DFT results

Formula; Space group; Method; Result; expt.
AsTeI; P21/m; r2SCAN+D4; "electron density-of-states effective mass 0.51 m_0; minimum energy separation to the next conduction band for states near the CBM 0.71 eV; electron effective mass in the lightest direction 0.20 m_0; largest principal value of the conduction-band effective mass tensor 0.75 m_0; energy separation to the next conduction band at the CBM 0.87 eV; hole density-of-states effective mass 3.35 m_0"; -
MgSc₂O₄; Pnma, No. 62; r2SCAN; "electron density-of-states effective mass 2.72 m_0; electron effective mass in the lightest direction 0.92 m_0; largest principal value of the conduction-band effective mass tensor 9.39 m_0; energy separation to the next conduction band at the CBM 0.07 eV; hole density-of-states effective mass 3.29 m_0; effective hole mass mh* along the direction of smallest mass 1.75 m_0"; -
Ca₂FeN₂; C2/m, No. 12; r2SCAN; "electron density-of-states effective mass 2.69 m_0; electron effective mass in the lightest direction 0.45 m_0; largest principal value of the conduction-band effective mass tensor 5.39 m_0; energy separation to the next conduction band at the CBM 0.20 eV; hole density-of-states effective mass 3.06 m_0; effective hole mass mh* along the direction of smallest mass 1.00 m_0"; -
Ca2Nb2O7; Fd-3m; r2SCAN; "electron density-of-states effective mass 1.16 m_0; electron effective mass in the lightest direction 0.79 m_0; largest principal value of the conduction-band effective mass tensor 0.79 m_0; energy separation to the next conduction band at the CBM 0.00 eV; hole density-of-states effective mass 5.06 m_0; effective hole mass mh* along the direction of smallest mass 2.78 m_0"; -
tetragonal thallium monoselenide; -; r2SCAN; "electron density-of-states effective mass 0.62 m_0; electron effective mass in the lightest direction 0.19 m_0; largest principal value of the conduction-band effective mass tensor 0.29 m_0; energy separation to the next conduction band at the CBM 1.59 eV; hole density-of-states effective mass 0.56 m_0; effective hole mass mh* along the direction of smallest mass 0.40 m_0"; electron mass = 0.3 m_e (tetragonal, density-of-states), hole mass = 0.6 m_e (conductivity and Hall effect)
manganic chloride; P3₁, No. 144; r2SCAN+rVV10; "electron density-of-states effective mass 7.38 m_0; electron effective mass in the lightest direction 3.18 m_0; largest principal value of the conduction-band effective mass tensor 11.13 m_0; energy separation to the next conduction band at the CBM 0.47 eV; hole density-of-states effective mass 1.03 m_0; effective hole mass mh* along the direction of smallest mass 1.60 m_0"; -
Cd₂Mn₃O₈; C2/m, No. 12; r2SCAN+U; "electron density-of-states effective mass 3.19 m_0; minimum energy separation to the next conduction band for states near the CBM 0.04 eV; electron effective mass in the lightest direction 1.43 m_0; largest principal value of the conduction-band effective mass tensor 2.30 m_0; energy separation to the next conduction band at the CBM 0.33 eV; hole density-of-states effective mass 3.30 m_0"; -
CaYAlO4; Cmcm; r2SCAN; "electron density-of-states effective mass 0.56 m_0; electron effective mass in the lightest direction 0.52 m_0; largest principal value of the conduction-band effective mass tensor 0.67 m_0; energy separation to the next conduction band at the CBM 1.79 eV; hole density-of-states effective mass 3.20 m_0; effective hole mass mh* along the direction of smallest mass 0.81 m_0"; -
tetragonal BiOI; P4/nmm; r2SCAN+rVV10; "electron density-of-states effective mass 0.76 m_0; electron effective mass in the lightest direction 0.21 m_0; largest principal value of the conduction-band effective mass tensor 15.19 m_0; energy separation to the next conduction band at the CBM 0.63 eV; hole density-of-states effective mass 3.72 m_0; effective hole mass mh* along the direction of smallest mass 0.51 m_0"; -
scandium oxyiodide; Pmmn, No. 59; r2SCAN; "electron density-of-states effective mass 2.78 m_0; electron effective mass in the lightest direction 0.74 m_0; energy separation to the next conduction band at the CBM 0.72 eV; hole density-of-states effective mass 3.76 m_0; effective hole mass mh* along the direction of smallest mass 0.37 m_0; energy separation to the next band at the valence band maximum 0.07 eV"; -
NaNbN₂; P6₃/mmc, No. 194; r2SCAN+rVV10; "electron density-of-states effective mass 1.47 m_0; electron effective mass in the lightest direction 0.61 m_0; largest principal value of the conduction-band effective mass tensor 0.86 m_0; energy separation to the next conduction band at the CBM 0.50 eV; hole density-of-states effective mass 3.35 m_0; effective hole mass mh* along the direction of smallest mass 0.57 m_0"; -
Li3AuS2; Ibam; r2SCAN+rVV10; "electron density-of-states effective mass 0.58 m_0; electron effective mass in the lightest direction 0.38 m_0; largest principal value of the conduction-band effective mass tensor 0.47 m_0; energy separation to the next conduction band at the CBM 0.78 eV; hole density-of-states effective mass 0.70 m_0; effective hole mass mh* along the direction of smallest mass 0.21 m_0"; -
Ac₂ZnO₄; Cmce, No. 64; r2SCAN; "electron density-of-states effective mass 0.62 m_0; electron effective mass in the lightest direction 0.48 m_0; largest principal value of the conduction-band effective mass tensor 0.91 m_0; energy separation to the next conduction band at the CBM 1.20 eV; hole density-of-states effective mass 2.12 m_0; effective hole mass mh* along the direction of smallest mass 0.47 m_0"; -
Ba3PbS4; Pm-3m; r2SCAN+rVV10; "electron density-of-states effective mass 0.92 m_0; electron effective mass in the lightest direction 0.26 m_0; largest principal value of the conduction-band effective mass tensor 0.26 m_0; energy separation to the next conduction band at the CBM 0.00 eV; hole density-of-states effective mass 0.28 m_0; effective hole mass mh* along the direction of smallest mass 0.31 m_0"; -
GeNCl; Pca2₁, No. 29; r2SCAN; "electron density-of-states effective mass 0.45 m_0; electron effective mass in the lightest direction 0.33 m_0; largest principal value of the conduction-band effective mass tensor 0.69 m_0; energy separation to the next conduction band at the CBM 1.50 eV; hole density-of-states effective mass 4.84 m_0; effective hole mass mh* along the direction of smallest mass 1.99 m_0"; -
Rb₂PbO₂; P-1, No. 2; r2SCAN+rVV10; "electron density-of-states effective mass 0.88 m_0; electron effective mass in the lightest direction 0.48 m_0; largest principal value of the conduction-band effective mass tensor 1.38 m_0; energy separation to the next conduction band at the CBM 0.82 eV; hole density-of-states effective mass 3.54 m_0; effective hole mass mh* along the direction of smallest mass 1.45 m_0"; -
CsSb₂Br₇; I4/mmm, No. 139; r2SCAN+rVV10; "electron density-of-states effective mass 0.87 m_0; electron effective mass in the lightest direction 0.14 m_0; largest principal value of the conduction-band effective mass tensor 12.63 m_0; energy separation to the next conduction band at the CBM 0.05 eV; hole density-of-states effective mass 0.36 m_0; effective hole mass mh* along the direction of smallest mass 0.06 m_0"; -
Tl2PdI4; P4/mmm; r2SCAN+rVV10; "electron density-of-states effective mass 0.70 m_0; electron effective mass in the lightest direction 0.38 m_0; largest principal value of the conduction-band effective mass tensor 2.86 m_0; energy separation to the next conduction band at the CBM 2.87 eV; hole density-of-states effective mass 0.51 m_0; effective hole mass mh* along the direction of smallest mass 0.35 m_0"; -
LiYS₂; P-3m1, No. 164; r2SCAN; "electron density-of-states effective mass 1.74 m_0; electron effective mass in the lightest direction 0.51 m_0; largest principal value of the conduction-band effective mass tensor 1.63 m_0; energy separation to the next conduction band at the CBM 3.59 eV; hole density-of-states effective mass 2.26 m_0; effective hole mass mh* along the direction of smallest mass 0.56 m_0"; -
bismuth orthoborate; Cc, No. 9; r2SCAN; "electron density-of-states effective mass 0.91 m_0; electron effective mass in the lightest direction 0.79 m_0; largest principal value of the conduction-band effective mass tensor 1.16 m_0; energy separation to the next conduction band at the CBM 0.94 eV; hole density-of-states effective mass 4.83 m_0; effective hole mass mh* along the direction of smallest mass 1.01 m_0"; -
ordered BiI₀.₅Br₀.₅; C2/m, No. 12; r2SCAN+rVV10; "electron density-of-states effective mass 0.31 m_0; electron effective mass in the lightest direction 0.12 m_0; largest principal value of the conduction-band effective mass tensor 1.58 m_0; energy separation to the next conduction band at the CBM 0.77 eV; hole density-of-states effective mass 1.14 m_0; effective hole mass mh* along the direction of smallest mass 0.36 m_0"; -
LiMg₂InS₄; P2/m, No. 10; r2SCAN; "electron density-of-states effective mass 0.29 m_0; electron effective mass in the lightest direction 0.22 m_0; largest principal value of the conduction-band effective mass tensor 0.34 m_0; energy separation to the next conduction band at the CBM 3.43 eV; hole density-of-states effective mass 3.48 m_0; effective hole mass mh* along the direction of smallest mass 0.67 m_0"; -
zinc selenogallate; Pmm2, No. 25; r2SCAN; "electron density-of-states effective mass 0.15 m_0; electron effective mass in the lightest direction 0.14 m_0; largest principal value of the conduction-band effective mass tensor 0.18 m_0; energy separation to the next conduction band at the CBM 1.36 eV; hole density-of-states effective mass 1.85 m_0; effective hole mass mh* along the direction of smallest mass 0.30 m_0"; -
ThTe₂I₂; C2/m, No. 12; r2SCAN+rVV10; "electron density-of-states effective mass 1.45 m_0; electron effective mass in the lightest direction 0.16 m_0; largest principal value of the conduction-band effective mass tensor 3.58 m_0; energy separation to the next conduction band at the CBM 0.80 eV; hole density-of-states effective mass 4.22 m_0; effective hole mass mh* along the direction of smallest mass 0.70 m_0"; -
Rb₂BiInBr₆; P-1, No. 2; r2SCAN+rVV10; "electron density-of-states effective mass 0.52 m_0; electron effective mass in the lightest direction 0.12 m_0; largest principal value of the conduction-band effective mass tensor 1.55 m_0; energy separation to the next conduction band at the CBM 0.17 eV; hole density-of-states effective mass 0.22 m_0; effective hole mass mh* along the direction of smallest mass 0.17 m_0"; -
chalcostibite copper antimony disulphide; -; r2SCAN+D4; "electron density-of-states effective mass 2.56 m_0; minimum energy separation to the next conduction band for states near the CBM 0.00 eV; electron effective mass in the lightest direction 0.40 m_0; largest principal value of the conduction-band effective mass tensor 1.13 m_0; energy separation to the next conduction band at the CBM 0.00 eV; hole density-of-states effective mass 3.18 m_0"; -
Na₄CuAuSb₂; C2/m, No. 12; r2SCAN+rVV10; "electron density-of-states effective mass 0.46 m_0; electron effective mass in the lightest direction 0.23 m_0; largest principal value of the conduction-band effective mass tensor 0.60 m_0; energy separation to the next conduction band at the CBM 0.05 eV; hole density-of-states effective mass 0.88 m_0; effective hole mass mh* along the direction of smallest mass 0.20 m_0"; -
PbGaI₅; I-4, No. 82; r2SCAN+rVV10; "electron density-of-states effective mass 5.99 m_0; electron effective mass in the lightest direction 0.81 m_0; largest principal value of the conduction-band effective mass tensor 2.91 m_0; energy separation to the next conduction band at the CBM 0.55 eV; hole density-of-states effective mass 3.09 m_0; effective hole mass mh* along the direction of smallest mass 0.12 m_0"; -
scheelite-type PbThV₂O₈; I-4, No. 82; r2SCAN; "electron density-of-states effective mass 3.09 m_0; electron effective mass in the lightest direction 2.76 m_0; largest principal value of the conduction-band effective mass tensor 4.19 m_0; energy separation to the next conduction band at the CBM 0.44 eV; hole density-of-states effective mass 4.37 m_0; effective hole mass mh* along the direction of smallest mass 1.25 m_0"; -
Mo₂AsTeSe₃; P-3m1, No. 164; r2SCAN+D4; "electron density-of-states effective mass 3.81 m_0; minimum energy separation to the next conduction band for states near the CBM 0.00 eV; electron effective mass in the lightest direction 0.59 m_0; energy separation to the next conduction band at the CBM 0.00 eV; hole density-of-states effective mass 1.49 m_0; closest approach in energy of the top valence band to the next lower band around the VBM 0.00 eV"; -
PbInBr₃; R-3, No. 148; r2SCAN; "electron density-of-states effective mass 3.976 m_0; electron effective mass in the lightest direction 0.858 m_0; largest principal value of the conduction-band effective mass tensor 1.448 m_0; energy separation to the next conduction band at the CBM 0.44 eV; hole density-of-states effective mass 1.374 m_0; effective hole mass mh* along the direction of smallest mass 0.811 m_0"; -
RbLiHfSe₃; Cmcm, No. 63; r2SCAN+rVV10; "electron density-of-states effective mass 2.10 m_0; electron effective mass in the lightest direction 0.32 m_0; largest principal value of the conduction-band effective mass tensor 18.24 m_0; energy separation to the next conduction band at the CBM 0.81 eV; hole density-of-states effective mass 0.70 m_0; effective hole mass mh* along the direction of smallest mass 0.20 m_0"; -